Simulation summary

With PBEsol, we obtain for PtZn2 [Fm-3m] an energy of formation of -0.27 eV/atom. With PBEsol+D3, we obtain for InAlNSb [P3m1] (remark: doubtful) a mean Fermi velocity of 3.965 10⁵ m/s. With HSE06, we obtain for TaNb$_2$VO$_{10}$ [Pm] a calculated band gap of 2.12 eV. Calculations on a 2D slab of TiSnS$_4$ (biaxial in-plane strain ε = +2%) with PBEsol yield an electron affinity of 6.66 eV. Calculations on Ti4HfCN4 [R3m] (-0.75% biaxial strain in the (0001) plane) with PET-OMAD-S (machine-learned potential) yield a volume of 9.8 Å³/atom. With PBE, we obtain for wurtzite CuCl [P6$_3$mc] (uniaxial strain ε = -1% along [1-100]) a volume of 20.1 Å³/atom. As measured, unstrained CuCl (P63mc) has a volume of 21.25 Å³/atom (diffraction). With PBEsol, we obtain for α-cristobalite SiO2 [P41212] an energy relative to the P3221 structure of 12.59 meV/atom. With PBE, we obtain for SrPbCrNbO6 [F-43m] (-2.25% biaxial strain in the (001) plane) a volume of 12.3 Å³/atom.